{"formula": "Zr4HfO10", "sg": "Immm, orthorhombic", "xc": "r2SCAN", "calculated density [g/cm3]": 7.114, "average nearest-neighbor distance ⟨dNN⟩ [Å]": 2.197, "lattice constant a [Å]": 3.594, "unit-cell edge length b [Å]": 5.083, "lattice constant c [Å]": 17.97, "mean distance d_avg of the 8 nearest atoms from the Hf site [Å]": 2.193}
{"formula": "HfTi3Si8", "sg": "Amm2", "case": "-3% biaxial strain in the (100) plane", "xc": "PET-OMat-S (machine-learned potential)", "V/N [Å³ per atom]": 14}
{"formula": "YSc2Al2N5", "sg": "Cm, monoclinic", "xc": "PBE", "orientationally averaged effective hole mass (harmonic average) [m_e]": 0.443}
{"formula": "LaBN2", "sg": "P-1, triclinic", "xc": "PBEsol", "remark": "doubtful", "orientationally averaged effective hole mass (harmonic average) [m_e]": 1.524}
{"formula": "ZrPtS2Se2", "sg": "Pm, monoclinic", "xc": "PBE+D3(BJ)", "remark": "without LO-TO splitting", "ω_max(Γ) [cm^-1]": 337}
{"formula": "Ag3Zn", "sg": "Pm-3m, cubic", "xc": "PET-OMAD-S (machine-learned potential)", "remark": "without LO-TO splitting", "ω_max(Γ) [cm^-1]": 181}
{"formula": "KNaFe4As4", "sg": "Cmmm", "case": "spins ferromagnetic", "xc": "LDA", "remark": "doubtful: it includes the strain energy of another functional's geometry", "E_f [eV per atom]": -0.3}
{"formula": "Sr2CaO3", "sg": "P-3m1, trigonal", "case": "under biaxial strain of +2.4% in the (0001) plane", "xc": "PBE", "min. optical phonon freq. at Γ (imag. as negative) [cm^-1]": 89.89, "average high-frequency dielectric constant": 3.813, "long-wavelength refractive index n∞ averaged over polarisation directions": 1.953, "optical anisotropy Δn (ne − no)": -0.016}
{"formula": "aluminum arsenide", "xc": "PBEsol", "computed smallest valence-to-conduction band gap at the same k-point [eV]": 1.905, "lab value": "smallest direct gap = 3.13 eV (Gamma-Gamma)"}
{"formula": "L12 Fe3Pt", "xc": "LAK", "V/N [Å³ per atom]": 14, "lab value": "volume = 12.97 Å³/atom (diffraction)"}
{"formula": "Ti3NbCo8", "sg": "R3m, rhombohedral", "xc": "PBEsol", "lattice constant a [Å]": 4.657, "lattice constant c [Å]": 22.82, "calculated density [g/cm3]": 8.231, "average nearest-neighbor distance ⟨dNN⟩ [Å]": 2.447, "distance from niobium to the closest atom in its first coordination shell [Å]": 2.714, "first-shell Nb bond distance (max.) [Å]": 2.881}
{"formula": "Al2GaAs3", "sg": "I-4m2, tetragonal", "xc": "PBE+D3", "V/N [Å³ per atom]": 23}
{"formula": "FePtCoNi", "sg": "Pmmm, orthorhombic", "xc": "SevenNet-0 (machine-learned potential)", "polycrystalline shear modulus in the Voigt-Reuss-Hill approximation [GPa]": 42.75, "E_VRH [GPa]": 113.6, "VRH Poisson's ratio": 0.329, "longitudinal wave speed cL in a polycrystal [km s⁻¹]": 3.682, "shear sound speed (polycrystalline) [km s⁻¹]": 1.861, "Debye temperature ΘD from the average sound velocity [K]": 268.4}
{"formula": "Pt2Cu3Al3", "sg": "P-6m2", "xc": "PBE", "V/N [Å³ per atom]": 15}
{"formula": "Zr3O", "sg": "P6_322, hexagonal", "xc": "SevenNet-0 (machine-learned potential)", "total energy with respect to the R-3c structure [meV per atom]": -8.12}
{"formula": "TaRuO4", "sg": "P2_1/c, monoclinic", "case": "under uniaxial strain of +1.2% in the [001] direction", "xc": "MACE-MPA-0 (machine-learned potential)", "total energy per atom referenced to zero strain [meV per atom]": 1.245, "axial stress under uniaxial loading (tensile positive) [GPa]": 3.168}
{"formula": "Sn2GeSi7", "sg": "R3m", "case": "-1.5% biaxial strain in the (0001) plane", "xc": "PBEsol", "V/N [Å³ per atom]": 22}
{"formula": "wurtzite gallium antimonide", "case": "under biaxial strain of +2.4% in the (0001) plane", "xc": "PET-MAD-S 1.6+D3(BJ) (machine-learned potential)", "total energy per atom referenced to zero strain [meV per atom]": 12.08, "mean in-plane normal stress in the tension-positive convention [GPa]": 2.723}
{"formula": "Sr2ZrRuO6", "sg": "P4/mmm, tetragonal", "case": "external pressure of 2 GPa", "xc": "RPBE", "remark": "doubtful", "density of electronic states g(E) within roughly 0.2 eV on either side of the Fermi level [states/eV per atom]": 0.275, "highest spin moment of any atom [μ_B]": 1.343}
{"formula": "InGaSb2", "sg": "P3m1, trigonal", "case": "under biaxial strain of -2% in the (0001) plane", "xc": "PBEsol", "V/N [Å³ per atom]": 31}
{"formula": "triniobium tin", "sg": "Pm-3m, cubic", "case": "under biaxial strain of -0.5% in the (111) plane", "xc": "r2SCAN", "V/N [Å³ per atom]": 19, "lab value": "unstrained Nb3Sn (Pm-3n): volume = 18.64 Å³/atom (diffraction)"}
{"formula": "LiMg14SbO16", "sg": "P4/mmm, tetragonal", "case": "under biaxial strain of +1.5% in the (110) plane", "xc": "PBEsol", "lattice constant a [Å]": 8.586, "lattice constant c [Å]": 4.346, "calculated density [g/cm3]": 3.759, "average nearest-neighbor distance ⟨dNN⟩ [Å]": 2.071, "distance from antimony to the closest atom in its first coordination shell [Å]": 2.173, "first-shell Sb bond distance (max.) [Å]": 2.245}
{"formula": "InGaP2", "sg": "P3m1, trigonal", "case": "under uniaxial strain of +1.6% in the [0001] direction", "xc": "PBE0@PBE", "computed band-gap energy [eV]": 2.3, "lab value": "InGaP2 (phase not stated): band gap = 1.83 eV (p-type)"}
{"formula": "HfTiZr2O8", "sg": "I-42m, tetragonal", "case": "under uniaxial strain of -0.75% in the [001] direction", "xc": "PET-OMat-S (machine-learned potential)", "total energy per atom referenced to zero strain [meV per atom]": 0.486, "axial stress under uniaxial loading (tensile positive) [GPa]": -1.913}
{"formula": "Ti3S4Se2", "case": "nanosheet", "xc": "PW91", "density of electronic states g(E) within roughly 0.2 eV on either side of the Fermi level [states/eV per atom]": 0.214}
{"formula": "β-iron(II) sulfate", "case": "+3% strain along the [001] axis, no transverse cell relaxation", "xc": "PBEsol", "net magnetization [μ_B/atom]": 0.7}
{"formula": "Hg4S2TeSe", "sg": "P-4m2, tetragonal", "case": "(110) biaxial strain, ε∥ = +3.6%, ε⊥ = 0", "xc": "PBEsol", "average nearest-neighbor distance ⟨dNN⟩ [Å]": 2.677, "distance from tellurium to the closest atom in its first coordination shell [Å]": 2.846, "first-shell Te bond distance (max.) [Å]": 2.850}
{"formula": "SrHfCu10", "sg": "P6/mmm, hexagonal", "xc": "SevenNet-l3i5 (machine-learned potential)", "min. optical phonon freq. at Γ (imag. as negative) [cm^-1]": 44.07}
{"formula": "TaAl", "sg": "R-3m, rhombohedral", "xc": "revPBE", "E_f [eV per atom]": -0.1, "lab value": "TaAl (phase not stated): formation enthalpy = -19.2 kcal/mol (298 K)"}
{"formula": "lead metasilicate", "sg": "Pm-3m, cubic", "xc": "MACE-MPA-0 (machine-learned potential)", "polycrystalline shear modulus in the Voigt-Reuss-Hill approximation [GPa]": 69.78, "E_VRH [GPa]": 180.8, "c11 [GPa]": 167.8, "c12 [GPa]": 137.6, "c44 [GPa]": 167.1, "VRH Poisson's ratio": 0.296, "lab value": "PbSiO3 (amorphous): Young's modulus = 44.08 GPa"}
{"formula": "PbCdTe2", "sg": "R-3m, rhombohedral", "case": "under biaxial strain of +0.75% in the (0001) plane", "xc": "PET-OMat-S (machine-learned potential)", "total energy per atom referenced to zero strain [meV per atom]": 0.742, "mean in-plane normal stress in the tension-positive convention [GPa]": 0.450}
{"formula": "HgZnSe2", "sg": "P6_3mc, hexagonal", "xc": "r2SCAN", "V/N [Å³ per atom]": 26}